When SnTe3 [P4/mmm, No. 123] is calculated with r²SCAN+rVV10, the bulk elastic modulus is 50 GPa. When the (001) surface plane of WTi3 [P21/m, No. 11] is calculated with DFT (r2SCAN), the workfunction is 3.2 eV. We ran r²SCAN+U on Mn4CaO8 [P-1, No. 2] and found that its density is 3.91 g cm⁻³ and its energy above the convex hull of competing phases is 43 meV atom⁻¹. When MoZrP [P-62m, No. 189] is calculated with anisotropic Eliashberg theory in r²SCAN, the r2SCAN superconducting critical temperature from the anisotropic Eliashberg equations with any spin–orbit coupling (SOC) correction applied is 0.0 K. When CdMg3Se4 [P-43m, No. 215] is calculated with G0W0 with spin-orbit coupling, the theoretical band gap is 3.6 eV. We ran hybrid DFT (HSE06) on Zn2Cd2TeSe3 [C2, No. 5] and found that its theoretical band gap is 1.8 eV. We ran r²SCAN+DMFT at 600 K, paramagnetic on VS3 [P21/m, No. 11] (double counting: following, kelvin: 600) and found that its paramagnetic DMFT band gap is 0.0 eV, its max. long-lived local moment m_z (DMFT, PM phase) is 0.96 μB and its maximum instantaneous local moment along a single axis (DMFT) is 1.86 μB. When Heusler SnTiCo2 is calculated with r²SCAN+rVV10, the volume is 14 Å³ per atom. In the lab, it shows a volume of 14.02 Å³/atom (diffraction). We ran r²SCAN+rVV10 on calcia (CaO) and found that its volume is 14 Å³ per atom. When CaO (Fm-3m) is measured, the volume is 13.95 Å³/atom (298 K, diffraction). We ran Boltzmann equation in r²SCAN, with As's mass set to 31 on WZ gallium monoarsenide (temperature: 300, mass of: As, mass: 31.0) and found that its average lattice thermal conductivity at 300 K (BTE, r2SCAN) with the atomic mass of one element changed is 80.74 W m⁻¹ K⁻¹, its phonon thermal conductivity κ_ph in the highest-κ direction at 300 K, from the Boltzmann equation with r2SCAN and a modified mass for one element is 82.80 W m⁻¹ K⁻¹, its κ_lat along the lowest-conductivity axis (T = 300 K, BTE, r²SCAN, mass of one atomic species changed) is 76.64 W m⁻¹ K⁻¹, its ratio of maximum to minimum directional lattice thermal conductivity at 300 K from the Boltzmann transport equation with r2SCAN and an altered atomic mass for one element is 1.08, its isotopically pure average lattice thermal conductivity at 300 K (r2SCAN, BTE, one element's mass changed) is 88.58 W m⁻¹ K⁻¹ and its mean phonon Γ/ω at 300 K (r2SCAN BTE, atomic mass of one species altered) is 0.40 %. When heazlewoodite (nickel subsulphide) is calculated with phonons alone in r²SCAN, at 300 K, the electron mean free path λ at 300 K (r2SCAN) is 10.8 nm. We ran r²SCAN, from the Fermi surface on Al3Cu2Ba [Cmcm, No. 63] and found that its average plasma frequency is 2.98 eV. When SnMgAsP [I212121, No. 24] is calculated with G₀W₀@r²SCAN, the electron energy at the onset of rapid impact ionization from G0W0 is 5.15 eV, the theoretical G₀W₀ QP energy gap taken as input to the ionization rates is 1.83 eV, the onset energy of fast impact ionization for holes (G0W0) is 3.6 eV and the G0W0 quasiparticle lifetime of electrons 15 eV above the conduction band minimum is 0.45 fs. We ran DFT (r2SCAN) on Ti3GeN [Cmcm, No. 63] and found that its r2SCAN electron-phonon resistivity at 300 K in the lowest-resistivity direction, including any SOC correction is 16.25 μΩ-cm. When CeMg2Si2-type Pd2BaAs2 is calculated with r²SCAN+rVV10, the elastic shear modulus is 32 GPa and the Young's modulus E is 81 GPa. When PtBa2K2 [R-3m, No. 166] is calculated with a calculation of the electrons' pair interaction (RPA screening on LDA's bands, with Morel-Anderson retardation), the effective Coulomb repulsion μ* at a phonon energy scale of 25 meV is 0.11. We ran r²SCAN+rVV10 on ZrSnTe [I4/mmm] and found that its density is 6.44 g cm⁻³, its energy above the convex hull of competing phases is 135 meV atom⁻¹, its crystal binding energy relative to isolated atoms is 4.68 eV per atom and its density of states at the Fermi level is 0.28 per eV per atom. Experimentally, ZrSnTe (tetragonal, P4/nmm) has a density of 7.826 g/cm³ (calculated from X-ray cell). When Pb2O5Se [C2/m, No. 12] is calculated with DFT (r2SCAN), the volume is 17 Å³ per atom. We ran r²SCAN+rVV10 on the (221) surface plane of Ga2FeMn [P4/mmm, No. 123] and found that its workfunction is 4.4 eV. When TaO [Pm-3m] is calculated with DFT-PBEsol, the ΔE_f is -2.1 eV per atom. When Rh6PrP4 [P-6, No. 174] is calculated with DFT (r2SCAN), the ΔE_f is -0.9 eV per atom. When ZnLa2BaO5 [I4/mcm, No. 140] is calculated with hybrid DFT (HSE06), the magnetic moment is 0.0 μB per atom. We ran DFT (r2SCAN) on Cu2BeGeS4 [I-4] and found that its density is 4.08 g cm⁻³, its energy above the convex hull of competing phases is -1 meV atom⁻¹ and its crystal binding energy relative to isolated atoms is 4.03 eV per atom. We ran DFT (r2SCAN) on Li2PdAl [F-43m] and found that its elastic shear modulus is 33 GPa and its Young's modulus E is 87 GPa.